DFT results

Sb2InSn in P4/mmm by HSE06 → lowest optical phonon frequency at Γ (imaginary shown as negative) 24.71 cm-1
PdSe2 in Pa-3 by vdW-DF-cx → volume per atom 19.7 Å^3/atom [expt.: PdSe2 (Pbca): volume 21.20 Å³/atom (diffraction)]
V7Ni in I4/mmm by MEAM (force field) → GH 65.28 GPa, E_VRH 174.0 GPa, elastic modulus C11 268.7 GPa, elastic modulus C12 112.6 GPa, elastic modulus C13 136.3 GPa, elastic modulus C33 249.4 GPa
Sc4AuAg2Cd in R-3m, +2% strain applied along the [0001] axis by PBEsol → volume per atom 19.8 Å^3/atom